Calculated properties

CaZrSe2 (space group P63/mmc) was studied in DFT-HSE06, where its magnetic moment equals 0.0 μB/atom. Fe$_{2}$MgF$_{6}$ (space group P-1, no. 2) was studied in r2SCAN+U, where its largest atomic magnetic moment equals 3.47 μB, its μ_0M_s equals 0.44 T and its energy change from FM to the most stable non-FM ordering equals -9 meV per magnetic atom. FeLa$_{2}$O$_{2}$S$_{2}$ (space group Ibam, no. 72) (u: 6.5, double counting: following, kelvin: 600) was studied in PBEsol+DMFT at 600 K with U = 6.5 eV, where its smaller of the magnetic-ion shares of the valence and conduction band edge states in DMFT, taken as 0 when no gap exists or a wide band sets it equals 64 %. Within r2SCAN+D4, C2N2S2 (space group C2) is found to have an average volume per atom of 19 Å^3/atom. Within DFT-r2SCAN, the (110) surface plane of TcW$_{3}$ (space group Pm-3n, no. 223) is found to have a specific surface energy of 3.7 J/m^2. CrF$_{3}$ (space group R-3c, no. 167) was studied in r2SCAN+U+rVV10, where its largest atomic magnetic moment equals 2.39 μB, its μ_0M_s equals 0.00 T and its energy change from FM to the most stable non-FM ordering equals -4.4 meV per magnetic atom. As measured, it has an ordered moment of 3 μB (rhombohedral VF3 type, for Cr, neutron diffraction). Within DFT-PBE, YbIF (space group P4/nmm, no. 129) is found to have a D$_{calc}$ of 6.39 g/cm^3 and a cohesive energy per atom of 3.99 eV atom⁻¹. Within DFT-HSE06, CuKH$_{2}$ (space group I4/mcm, no. 140) is found to have a computed minimum direct energy gap of 2.75 eV. Within DFT-PBE, NaHf4S8 (space group F-43m) is found to have a D$_{calc}$ of 5.40 g/cm^3, an E$_{hull}$ (compound itself excluded from the hull) of 29 meV per atom, a cohesive energy per atom of 5.46 eV atom⁻¹ and an electronic density of states at the Fermi level N(E$_{F}$) of 0.30 per eV per atom. Cd$_{3}$SiO$_{5}$ (space group P4/nmm, no. 129) was studied in DFT-r2SCAN, where its D$_{calc}$ equals 6.35 g/cm^3, its E$_{hull}$ (compound itself excluded from the hull) equals 1 meV per atom and its cohesive energy per atom equals 4.34 eV atom⁻¹. MoTaBa$_{2}$O$_{6}$ (space group Pmma, no. 51) was studied in DFT-r2SCAN, where its magnetic moment equals 0.0 μB/atom. Within DFT-PBE, Si$_{3}$B$_{4}$O$_{12}$ (space group R3, no. 146) is found to have an average volume per atom of 27 Å^3/atom. Within DFT-HSE06, Cd$_{2}$AgNa$_{2}$O$_{2}$F$_{3}$ (space group P4/nmm, no. 129) is found to have a computed minimum direct energy gap of 2.81 eV. Within r2SCAN+U, MnO (space group P-43m, no. 215) is found to have a ΔE = E(FM) − E(lowest order, noncollinear included) of 395 meV per magnetic atom. Within DFT-r2SCAN, ordered BeIn$_{0.75}$Al$_{1.25}$S$_{4}$ (space group P-4, no. 81) is found to have a computed band gap E$_{g}$ of 3.0 eV. Within DFT-r2SCAN, ordered Mg$_{0.5}$Hg$_{0.5}$S (space group I-42d, no. 122) is found to have a formation energy per atom of -0.9 eV atom⁻¹. NiPrO$_{3}$ (space group P2$_{1}$/c, no. 14) was studied in DFT-HSE06, where its D$_{calc}$ equals 7.36 g/cm^3. B19 IrW was studied in DFT-r2SCAN, where its computed band gap E$_{g}$ equals 0.0 eV. Within r2SCAN+D4, POCl$_{5}$ (space group P2$_{1}$/m, no. 11) is found to have an IR intensity of the strongest mode of 469 km/mol per formula unit, a total integrated infrared absorption intensity per unit volume of 7.77 km/mol per Å³, a relative contribution of the strongest band to the total infrared intensity of 34 % and a highest zone-centre vibrational wavenumber excluding the longitudinal-optical (LO) shift of 1263 cm-1. Within r2SCAN+U, VF$_{4}$ (space group P2$_{1}$/c, no. 14) is found to have a computed minimum direct energy gap of 2.15 eV. LiNbO3-type TiMgO$_{3}$ (space group R3c, no. 161) was studied in DFT-PBE, where its average volume per atom equals 10 Å^3/atom. Measurements on TiMgO3 (R-3) find a volume of 10.25 Å³/atom (diffraction). CrSrO$_{2}$ (space group Cmcm, no. 63) was studied in DFT-r2SCAN, where its formation energy per atom equals -2.5 eV atom⁻¹. Within DFT-r2SCAN, CoFe$_{3}$YB$_{4}$ (space group P2$_{1}$/m, no. 11) (NM calculation) is found to have a G-modulus of 139 GPa and a modulus of elasticity of 352 GPa. CoGe$_{2}$ (space group Cmce, no. 64) was studied in DFT-PBEsol, where its magnetic moment equals 0.0 μB/atom.